Simulation summary

1. actinium tribromide (No. 176): r2SCAN (remark: without LO-TO splitting) top zone-centre optical mode 150 cm^-1
2. CaGa2As2 (R-3m): PBE+D3(BJ) (remark: without LO-TO splitting) top zone-centre optical mode 281 cm^-1
3. niobium zirconium carbide (Nb4Zr2C3) (No. 12): PET-OMAD-S (machine-learned potential) (remark: without LO-TO splitting) top zone-centre optical mode 634 cm^-1
4. Zr3C2N (No. 193): PET-OMat-S (machine-learned potential) (remark: without LO-TO splitting) top zone-centre optical mode 638 cm^-1
5. copper platinum antimonide (CuPtSb) (No. 216): SevenNet-l3i5 (machine-learned potential) (remark: without LO-TO splitting) top zone-centre optical mode 173 cm^-1
6. δ-hafnium mononitride: PBE (remark: without LO-TO splitting) top zone-centre optical mode 480 cm^-1
7. wurtzite GaSb (P63mc), -3% biaxial strain in the (10-10) plane, other dimensions held: PBEsol (remark: without LO-TO splitting) top zone-centre optical mode 240 cm^-1; vs measured: unstrained GaSb (zinc blende, F-43m): highest zone-centre phonon = 225.6 cm⁻¹ (Raman scattering)
8. hafnium chloronitride (No. 166), +1% biaxial strain in the (0001) plane: PBE+D3(BJ) (remark: without LO-TO splitting) top zone-centre optical mode 616 cm^-1; vs measured: unstrained HfNCl (R-3m): highest zone-centre phonon = 633 cm⁻¹ (Raman spectroscopy)
9. Sc3BAlN5 (No. 8): PET-OMAD-S (machine-learned potential) (remark: without LO-TO splitting) top zone-centre optical mode 1136 cm^-1
10. hafnium germanate (No. 30): SevenNet-0 (machine-learned potential) (remark: without LO-TO splitting) top zone-centre optical mode 745 cm^-1
11. K2ClBr (R-3m): SevenNet-l3i5+D3(BJ) (machine-learned potential) (remark: without LO-TO splitting) top zone-centre optical mode 147 cm^-1
12. Cs2IBr (No. 166): PBE (remark: without LO-TO splitting) top zone-centre optical mode 68 cm^-1
13. TiNbO4 (Cmmm): PW91 (remark: without LO-TO splitting) top zone-centre optical mode 648 cm^-1
14. hafnium zirconium carbide (HfZrC2) (No. 166): r2SCAN (remark: without LO-TO splitting) top zone-centre optical mode 689 cm^-1
15. TiAsCl (No. 156), -0.5% biaxial strain in the (0001) plane: PET-OMAD-S+D3(BJ) (machine-learned potential) (remark: without LO-TO splitting) top zone-centre optical mode 310 cm^-1
16. caesium auride (No. 221), on the lattice of RbAu: PBE+D3 (remark: without LO-TO splitting) top zone-centre optical mode 78 cm^-1